First-principles data

| Compound | Space group | experiment | Functional | K0 [GPa] |
|---|---|---|---|---|
| Sb3Te2S | P-3m1 | - | r2SCAN+rVV10 | 31 |
| ScWN | P4/nmm | - | r2SCAN | 232 |
| ZnBe3Se4 | Pmn21 | - | r2SCAN+rVV10 | 77 |
| Ba24Zr3RuO31S | Pmm2 | - | r2SCAN | 76 |
| Ti2CrC3 | P63/mmc | - | r2SCAN | 267 |
| Z phase (CrNbN) | - | - | r2SCAN | 228 |
| Cd2FeRu(P2O7)2 | P-1 | - | r2SCAN+D4 | 95 |
| LiWO3 | P21/c | - | r2SCAN+rVV10 | 120 |
| Ba2Si3O8 | P21 | - | r2SCAN | 63 |
| RbSiH2F3 | R3m | - | r2SCAN+rVV10 | 10 |
| GdLuScH3O3 | Imm2 | - | r2SCAN | 142 |
| NaAl2SnP3 | R3m | - | r2SCAN+rVV10 | 52 |
| Zn4Al6S13 | I-43m | - | r2SCAN | 60 |
| MoB2O6 | P2221 | - | r2SCAN | 30 |
| HgMn6O13 | P-1 | - | r2SCAN+U | 106 |
| calcium telluride | P63/mmc | CaTe (NaCl type, Fm-3m): bulk modulus = 42 GPa (mean cation polyhedral modulus, equals crystal's by symmetry) | r2SCAN+rVV10 | 32 |
| Mg8MnMo15O32 | P-1 | - | r2SCAN+U | 158 |
| SrRu8O20 | P-421m | - | r2SCAN | 120 |
| LiY8Cu3P4O8 | P-3m1 | - | r2SCAN | 124 |
| monoclinic yttrium(III) oxide | C2/m | bulk modulus = 159 GPa (powder, pressure-volume equation of state) | r2SCAN | 154 |
| Ba2Pd | P-3m1 | - | r2SCAN | 13 |
| SrBi2O4 | I4/mmm | - | r2SCAN+rVV10 | 51 |
| Mg5RhPd5Pb | P4/mmm | - | r2SCAN | 105 |
| lithium indium telluride | P-4m2 | - | r2SCAN+rVV10 | 30 |
| GaTi15O32 | Pm | - | r2SCAN+U | 191 |
| Gd3O(CO3)3(OH) | C2 | - | r2SCAN | 99 |
| Zn2TiO4 | P4122 | Zn2TiO4 (alloy, Fd-3m): bulk modulus = 162 GPa (synchrotron XRD in a diamond-anvil cell) | r2SCAN | 179 |
| Mn2Co2PdSb2 | P-4m2 | - | r2SCAN | 119 |
| NaMgP | P4/nmm | - | r2SCAN | 41 |
| LaPt3P | P4/nmm | - | r2SCAN | 163 |
| iron monoaluminide | R-3m | FeAl (Pm-3m): bulk modulus = 138 GPa (298 K, isothermal) | r2SCAN | 134 |
| Ca2TaRu2 | I4/mmm | - | r2SCAN | 65 |